Computed values

- ZnRh2O4 spinel: DFT-r2SCAN volume 11.1 Å³/atom; vs experiment: volume = 11.12 Å³/atom (diffraction)
- rhombohedral Li3AuBi in R3m, no. 160: DFT-r2SCAN volume 18.7 Å³/atom